compound; symmetry; theory; volume [Å³/atom]; experiment
tetragonal Ir₂LaB₂; I4/mmm; PBEsol; 15.2; -
cubic Sr₃Ra; Pm-3m; r2SCAN; 60.9; -
ZrO(SO4); Cmcm; r2SCAN+D4; 16.4; -
monoclinic Ta₂MgO₃N₂; C2/m; r2SCAN; 11.9; -
orthorhombic CsAsO₂; Pbcm; r2SCAN+rVV10; 21.4; -
1T-TiTe2; P-3m1; r2SCAN+D3; 27.0; volume = 26.76 Å³/atom (diffraction)
HfBeB; P-6m2; r2SCAN+rVV10; 11.2; -
rhombohedral Hg₆B₄O₉; R3; r2SCAN; 16.6; -
monoclinic TaSbAs; C2/m; r2SCAN; 20.6; -
rhombohedral HfLi₈O₆; R-3; r2SCAN; 8.8; -
ReSiP; I4mm; r2SCAN; 13.3; -
Li8Pb5; I4/mmm; PBE; 21.1; -
trigonal LaSrNaBr₆; P3; r2SCAN; 29.4; -
tetragonal ZnCd₂PdNi₂; P4/mmm; r2SCAN; 14.4; -
tetragonal PbTlSe₂; P4/mmm; PBEsol; 27.4; -
hexagonal NiLa₂GeP; P6₃/mmc; PBEsol; 22.9; -